Calculated properties

When Hf3Ta5C5 in Cm is calculated with PBE, the theoretical electronic band gap is 0.00 eV.

When AlGa3P4 in P-43m is calculated with GW (G0W0@PBE), the theoretical electronic band gap is 2.08 eV.

We ran PBE+D3(BJ) on PtSnS4 in P2/m, No. 10 and found that its theoretical electronic band gap is 0.65 eV.

When a (001)-oriented HfO2 surface in Pbca, No. 61 (10.1 Å film) is calculated with HSE06@PBE, the theoretical electronic band gap is 5.04 eV. Experiment gives bulk HfO2 (phase not stated) a band gap of 5.8 eV (approximate value).

When a (11-20)-oriented AlGa2PAs2 surface in P3m1, No. 156 (4.0 Å film) is calculated with HSE06@PBE, the theoretical electronic band gap is 2.53 eV.

When Cd3ZnTe2S2 in Cmm2 is calculated with HSE06@PBE, the theoretical electronic band gap is 1.34 eV.

We ran PBE on a (0001)-oriented Sn surface in P63/mmc, No. 194 (15.1 Å film, hydrogen-capped) and found that its theoretical electronic band gap is 0.00 eV. Experimentally, bulk Sn (α, Fd-3m) has a band gap of 0.0 eV (300 K).

We ran HSE06 on a (10-11)-oriented TiO2 surface in P3121, No. 152 (3.9 Å film) and found that its theoretical electronic band gap is 4.11 eV. When bulk TiO2 (phase not stated) is measured, the band gap is 3.2 eV (bulk).

We ran PBEsol on a (001)-oriented Ni3Pt2 surface in C2/m, No. 12 (8.3 Å film) and found that its theoretical electronic band gap is 0.00 eV.

We ran HSE06@PBE on a 2D form of β-GaS (4 layers) and found that its theoretical electronic band gap is 2.44 eV. As measured, GaS (beta-GaS, hexagonal layered, P63/mmc) has a band gap of 2.44 eV (few layers, 10.3 nm, spectroscopic imaging ellipsometry).

When a 2D form of SnSi3S4Se4 is calculated with HSE06@PBE, the theoretical electronic band gap is 0.88 eV.

When HgCdSSe in P3m1, No. 156 is calculated with HSE06, the theoretical electronic band gap is 0.88 eV.

When a (11-20)-oriented Ca2NI surface in R-3m, No. 166 (7.5 Å film) is calculated with HSE06@PBE, the theoretical electronic band gap is 2.27 eV.

When a 2D form of Ge2Sb4S3Te5 in Pm, No. 6 (1 layer) is calculated with rev-vdW-DF2 (remark: doubtful: the gap is so narrow that the bands may be crossed or inverted), the theoretical electronic band gap is 0.12 eV.

When a thin (111)-oriented layer of Ag3Mg (about 9 Å thick) is calculated with RPBE, the theoretical electronic band gap is 0.00 eV.

We ran rev-vdW-DF2 on SnSSe in Cm, No. 8 and found that its theoretical electronic band gap is 0.71 eV. In experiments on SnSSe (alloy, P-3m1), the band gap is 1.59 eV (nanostructure, diffuse reflectance).